When NiSbY (F-43m) is measured, the volume is 20.96 Å³/atom (diffraction). half-Heusler NiSbY was studied in r²SCAN+D3, where its volume equals 20.8 Å³ per atom.
When AgCd2GaS4 (Pmn21) is measured, a = 8.139, b = 6.939, c = 6.601 Å (on the paper's own axes). Within r²SCAN, wurtz-stannite AgCd2GaS4 is found to have a lattice constant a of 8.177 Å, a lattice constant b of 6.923 Å and a lattice constant c of 6.629 Å.
Experimentally, VO (Fm-3m) has a Debye temperature of 614 K. rocksalt vanadium monoxide was studied in rev-vdW-DF2, where its longitudinal speed of sound equals 7.56 km/s, its transverse speed of sound equals 4.20 km/s and its Debye temperature equals 631 K.
magnesium thiogallate (MgGa2S4) (C2/c) was studied in PBE+D3, where its formation energy equals -0.96 eV per atom.
In experiments on HoMnO3 (P63cm), a = 6.136, c = 11.42 Å (hexagonal). Within BEEF-vdW, h-holmium manganite is found to have a lattice constant a of 6.169 Å and a lattice constant c of 11.526 Å.
In experiments on GaN (P63mc), the zone-centre LO phonon is 746 cm⁻¹ (wurtzite, single crystal, E1). wurtzite GaN (P63mc) was studied in LDA (remark: the highest of several in any direction), where its LO phonon at Γ equals 736 cm⁻¹.
As measured, NdFeO3 (Pnma) has a volume of 11.82 Å³/atom (293 K, diffraction). neodymium orthoferrite (NdFeO3) (Pnma) was studied in PBE, where its volume equals 12.1 Å³ per atom.
ClMoNa3O4 (P4/nmm) was studied in B3LYP, where its formation energy equals -2.23 eV per atom.
In the lab, Au3Ba4Ge20 (Pm-3n) shows a = 10.797 Å (clathrate type I, 298 K). Within vdW-DF3-opt2, type-I clathrate Au3Ba4Ge20 is found to have a lattice constant a of 10.881 Å.
monazite-type strontium selenate (geometry: r2SCAN) was studied in HISS, where its calculated band gap equals 7.07 eV.
Ba2ZnV2O8 (P21/c) was studied in revPBE, where its calculated least direct gap equals 3.43 eV.
Within PBE0, Ba3P4S16Tb2 (Pbcn) (geometry: r2SCAN) (remark: 4f levels left out) is found to have a calculated least direct gap of 4.13 eV.
AgI3O9Pd (P-1) was studied in SCAN, where its lattice constant a equals 7.306 Å, its lattice constant b equals 8.071 Å, its lattice constant c equals 8.467 Å, its cell angle α equals 63.28 degrees, its cell angle β equals 76.59 degrees and its cell angle γ equals 82.71 degrees.
Within r²SCAN+D3, 2H-tin disulfide is found to have an isotropic shear modulus of 22.7 GPa, an isotropic Young's modulus of 56.3 GPa, an isotropic Poisson's ratio of 0.237, an elastic constant C11 of 136 GPa, an elastic constant C12 of 35.4 GPa and an elastic constant C13 of 10.9 GPa.
As measured, GeIn2Li2Se6 (Cc) has an optical gap of 2.3 eV (at an unstated temperature). GeIn2Li2Se6 (Cc) (geometry optimized at the r²SCAN+rVV10 level) was studied in B3LYP, where its calculated band gap equals 2.52 eV.
Measurements on BaSe (Fm-3m) find a bulk modulus of 43 GPa (high-pressure x-ray diffraction). Within HSEsol, rocksalt barium selenide is found to have a bulk modulus of 41 GPa.
Within BEEF-vdW, marcasite-type iron diselenide (Pnnm) is found to have a spin moment of Fe of 0.00 μB.
Experimentally, K2Cd(CN)4 (Fd-3m) has a volume of 24.06 Å³/atom (diffraction). Within LAK, spinel-type potassium tetracyanocadmate is found to have a volume of 23.8 Å³ per atom.
NH4Cl (P-43m) was studied in optB88-vdW, where its isotropic shear modulus equals 15.2 GPa, its isotropic Young's modulus equals 38.5 GPa, its isotropic Poisson's ratio equals 0.268, its elastic constant C11 equals 48.4 GPa, its elastic constant C12 equals 17.2 GPa and its elastic constant C13 equals 17.2 GPa.
As measured, EuTe (Fm-3m) has a zone-centre TO phonon of 111.7 cm⁻¹ (2 K, IR measurements). rocksalt europium telluride was studied in BLYP, where its TO phonon at Γ equals 92.2 cm⁻¹.
When PrB6 (Pm-3m) is measured, the volume is 10.00 Å³/atom (diffraction). Within r²SCANh, praseodymium hexaboride (PrB6) (Pm-3m) is found to have a volume of 10.1 Å³ per atom.
In experiments on ThSi (Pnma), the formation enthalpy is -128 kJ/mol (orthorhombic, 298 K). Within vdW-DF2, ThSi (Pnma) is found to have a formation energy of -0.51 eV per atom.
In the lab, FeSi2 (Cmce) shows a volume of 12.54 Å³/atom (diffraction). Within BLYP, orthorhombic iron disilicide is found to have a volume of 13.1 Å³ per atom.
Experiment gives AsS4Tl3 (Pnma) a volume of 27.39 Å³/atom (diffraction). fangite (AsS4Tl3) was studied in revPBE (remark: it relaxed far from the starting structure), where its volume equals 35.5 Å³ per atom.